Computed values

Formula, Symmetry, lab value, Method, Remark, Result
Hg2Zn2SeTe3, P-4m2, -, DFT-PBEsol, -, bulk modulus B0 48 GPa
A15 Nb3Sn, Pm-3n, "NbSn0.3333 (alloy, Pm-3n): formation enthalpy = -21.59 kJ/mol, or -0.1678 eV/atom (298 K, Knudsen effusion mass spectrometry at high temperature)", DFT-PBEsol, -, formation energy per atom -0.22 eV atom⁻¹
nickel indium oxide NiIn2O4, Imma, -, mTASK, -, magnetic moment 0.29 μ_B/atom
Ti-Ni-Cu-Al compound TiNiCu4Al2, Pmmm, -, SevenNet-0 (machine-learned potential), doubtful: it relaxed to a cell whose proportions differ from the given one's by over 8%; without LO-TO splitting, highest phonon wavenumber at q = 0 (without LO–TO splitting) 387 1/cm